Computed values

## BiB₂O₄F (space group P3₂, trigonal)
r2SCAN results
mean atomic volume: 10.6 Å^3/atom
experimental value: volume 10.52 Å³/atom (diffraction)

## YPdZn4 (space group Cmcm)
r2SCAN results
mean atomic volume: 17.3 Å^3/atom